[HSE06@PBE] Mo2SSe2Te in P21/m, sheet, 2 layers: conduction band minimum below the vacuum level = 3.62 eV
[rev-vdW-DF2] PbSe in Cmcm, orthorhombic, atomically thin sheet, 2 layers: conduction band minimum below the vacuum level = 3.56 eV; vs observed: PbSe (Fm-3m): electron affinity 4.2 eV
[PBEsol] zinc-blende GaN in F-43m, cubic, (110) surface plane, 9.5 Å film: conduction band minimum below the vacuum level = 4.23 eV; vs observed: GaN (P63mc): electron affinity 4.11 eV
[PBE] SbVC2 in R3m, sheet, 1 layer (remark: doubtful): conduction band minimum below the vacuum level = 5.24 eV
[PBE] BN in P-6m2, hexagonal, atomically thin sheet, 4 layers (remark: doubtful): conduction band minimum below the vacuum level = 1.53 eV; vs observed: BN (cubic, F-43m): electron affinity -0.3 eV
[PBEsol] SrZnNF in P4/nmm, tetragonal, (100) surface plane, 7.3 Å film: conduction band minimum below the vacuum level = 3.59 eV
[PBE] InTe, atomically thin sheet: conduction band minimum below the vacuum level = 4.03 eV
[PBE] Al2Ge2O7 in C2/c, (001) surface, 9.1 Å film: conduction band minimum below the vacuum level = 4.47 eV
[PBE] Zn2SSe in Pmc2_1, orthorhombic, (010) surface plane, 13.7 Å film: conduction band minimum below the vacuum level = 4.03 eV
[r2SCAN+rVV10] SnGe3 in R3m, (11-20) surface, 8.5 Å film, hydrogen-capped: conduction band minimum below the vacuum level = 3.77 eV
[AM05] InGa2AlAs4 in R3m, (11-20) surface, 6.2 Å film: conduction band minimum below the vacuum level = 4.55 eV
[LDA] alpha-GeSe in Pnma, sheet, 1 layer: conduction band minimum below the vacuum level = 3.69 eV; vs observed: GeSe (Pnma): electron affinity 4.27 eV (ionisation energy less the band gap)